Calculated properties

PdZrWS6 (space group Cm), nanosheet, thickness 1 layer | WC | D(E) averaged from about 0.2 eV below to about 0.2 eV above EF: 0.226 states/eV per atom
InGa2As3 (space group Cmc21) | PET-OMAD-S (machine-learned potential) | average volume per atom: 24.4 Å³ per atom
rock-salt cadmium sulfide (space group Fm-3m), (001) slab, film 10.8 angstroms in thickness | DFT-PBEsol | electron affinity: 4.89 eV [expt.: CdS (P63mc): electron affinity 4.5 eV (n-type)]
B1 calcium telluride, (110) slab, film 6.7 angstroms in thickness | LAK | ionization potential (IP): 4.13 eV
GeSi4C (space group P3m1), (11-20) slab, film 7.2 angstroms in thickness | DFT-PBEsol | vacuum work function: 4.83 eV
zinc-blende GaN (space group F-43m), (110) surface, 15.9 Å film | DFT-PBE | calculated band gap: 1.66 eV [expt.: bulk GaN (zincblende, F-43m): band gap 3.3 eV (direct)]
In2AlAs3 (space group Cmc21) | DFT-PBE | average volume per atom: 27.4 Å³ per atom
TiW2 (space group P-3m1), substitutional Nb on the Ti site, substitution level 1/9 | DFT-PBE | D(E) averaged from about 0.4 eV below to about 0.4 eV above EF: 0.864 states/eV per atom
Zr3Ge3N8 (space group C2) | GLLB-SC | reciprocal of the direction-averaged inverse hole effective mass: 1.154 m₀
La6In2CO (space group P4/mmm), Se substituting for O, 1 in 4 | SevenNet-l3i5 (machine-learned potential) | ΔE_sub: 2.95 eV
SnGe3F8 (space group C2) | r2SCAN+rVV10 | E_form: -2.27 eV atom⁻¹
tetragonal SrHfO3 (space group I4/mcm) | DFT-PBEsol | unit cell dimension a: 5.715 Å | c lattice constant: 8.270 Å | crystal density: 7.725 g/cm^3 | average nearest-neighbor distance: 2.174 Å | minimum distance between any two atoms: 2.068 Å [expt.: SrHfO3 (perovskite): density 7.74 g/cm³ (from unit-cell volume)]
PtCu5 (space group Cmmm), (010) slab, film 16.1 angstroms in thickness | DFT-PBEsol | vacuum work function: 4.71 eV
gamma-brass Au5Cd8, neutral native Au interstitial, Cd-rich environment, 26 atoms per supercell | DFT (r2SCAN) (remark: doubtful) | E_form: 0.50 eV
FeB-type zirconium monogermanide, (100) slab, film 3.5 angstroms in thickness | DFT-PBE (remark: doubtful: it includes the strain energy of another functional's geometry) | surface formation energy: 1.95 J m-2
orthorhombic Ti3Sn, (001) slab, film 4.7 angstroms in thickness | PW91 | D(E) averaged from about 0.2 eV below to about 0.2 eV above EF: 1.971 states/eV per atom
NaLiTaNbO6 (space group R3) | SevenNet-0 (machine-learned potential) | E_form: -2.58 eV atom⁻¹
PtTe2 (space group P-3m1), neutral O interstitial, 27-atom cell, Pt-rich | DFT-PBE (remark: doubtful: it includes the strain energy of another functional's geometry) | E_form: 0.71 eV
YSc2AlN4 (space group R3m), (11-20) slab, film 8.0 angstroms in thickness | DFT-PBE | average nearest-neighbor distance: 2.029 Å | film thickness t from the outermost nuclear positions: 7.074 Å | minimum distance between any two atoms: 1.846 Å
Ti2TaNbRu8Al4 (space group I4/mmm) | SCAN (remark: doubtful) | D(E) averaged from about 0.4 eV below to about 0.4 eV above EF: 0.446 states/eV per atom
nickel gallium sulfide, nanosheet | DFT-PBE | ionization potential (IP): 4.48 eV
sodium selenate (space group Fddd) | MACE-MPA-0 (machine-learned potential) | average volume per atom: 14.7 Å³ per atom [expt.: volume 13.94 Å³/atom (diffraction)]
rock-salt titanium carbide | DFT (LDA) | D(E) averaged from about 0.2 eV below to about 0.2 eV above EF: 0.151 states/eV per atom | avg. Fermi velocity vF: 5.562 10⁵ m/s
BaMoP2O8 (space group C2/m) | DFT-PBEsol | unit cell dimension a: 8.370 Å | cell parameter along the b axis: 5.268 Å | c lattice constant: 7.726 Å | crystal density: 4.136 g/cm^3 | average nearest-neighbor distance: 1.678 Å | ∠(a, c) of the conventional cell: 93.94 ° [expt.: a = 8.178, b = 5.278, c = 7.802 Å (2 K, high-resolution neutron powder diffraction, on the paper's own axes)]
InCu3O2 (space group R-3m), (0001) slab, film 13.1 angstroms in thickness | DFT-PBEsol | ionization potential (IP): 4.45 eV
Sc2TaNbN4 (space group P-6m2), (11-20) slab, film 7.7 angstroms in thickness | DFT-PBEsol (remark: doubtful: it includes the strain energy of another functional's geometry) | surface formation energy: 3.31 J m-2
aluminum selenide (space group Cc), (010) slab, film 6.7 angstroms in thickness | SCAN | calculated band gap: 2.54 eV [expt.: bulk Al2Se3 (α, monoclinic, Cc): band gap 3.1 eV]
Li2CuAuO2 (space group Fmmm) | DFT-PBEsol | electron band mass: 0.44 m₀
TiPtSi2 (space group Pmn21), (100) slab, film 8.0 angstroms in thickness | DFT-PBEsol | average nearest-neighbor distance: 2.499 Å | film thickness t from the outermost nuclear positions: 6.251 Å | minimum distance between any two atoms: 2.455 Å
L10 NiFe (space group P4/mmm), (101) surface, 6.1 Å film | RPBE | net magnetization: 1.72 μB/atom
TiPtSe3Te (space group Cm), nanosheet, thickness 1 layer | PBE+D3(BJ) | cleavage energy Ecl: 0.51 J m-2
SnPtSe3S, nanosheet | DFT-PBEsol (remark: doubtful) | electron affinity: 4.63 eV